Calculated properties

With AM05, we obtain for AlFeNi$_2$ (space group #225) a cell volume per atom of 11.3 Å3/atom.

Calculations on Sc2CrAuC (space group Cmmm) (spins 120° spiral) with WC (remark: doubtful) yield a cell volume per atom of 15.4 Å3/atom.

With DFT (PBEsol), we obtain for Co5Ni2Si2Ge2 (space group P3m1) a cell volume per atom of 11.3 Å3/atom.

Calculations on Hf$_2$InN (space group #166) (+1% uniaxial strain along [11-20]) with PET-OMat-S (machine-learned potential) yield a cell volume per atom of 17.0 Å3/atom.

With DFT (PBEsol), we obtain for AsNb$_6$P$_3$Sc$_2$ (space group #38) a cell volume per atom of 16.4 Å3/atom.

Calculations on Fe$_2$Ge$_3$Nb$_2$Sc$_2$Si (space group #8) with DFT (PBEsol) yield a cell volume per atom of 15.5 Å3/atom.

Calculations on Cr$_2$GaNaO$_8$ (space group #12) (+2.4% biaxial strain in the (100) plane) with DFT (r2SCAN) yield a cell volume per atom of 13.5 Å3/atom.

Calculations on K2NiF4-type C2S (space group #139) (at 16 GPa) with hybrid DFT (HSE06) yield a cell volume per atom of 9.8 Å3/atom. In the lab, Ca2SiO4 (P21/c) at ambient pressure shows a volume of 12.24 Å³/atom (diffraction).

Calculations on Be$_2$Mg$_2$S$_7$Zn$_3$ (space group #8) with DFT (r2SCAN) yield a cell volume per atom of 18.8 Å3/atom.

Calculations on BInNSb (space group #156) with DFT (PBEsol) yield a cell volume per atom of 16.7 Å3/atom.

With BEEF-vdW, we obtain for Cl$_6$PbPd (space group #166) (remark: doubtful: it relaxed to a cell whose proportions differ from the given one's by over 8%) a cell volume per atom of 30.5 Å3/atom.

Calculations on Mo$_4$Nb$_2$W (space group #42) (+3.6% uniaxial strain along [010]) with DFT (PBEsol) yield a cell volume per atom of 16.1 Å3/atom.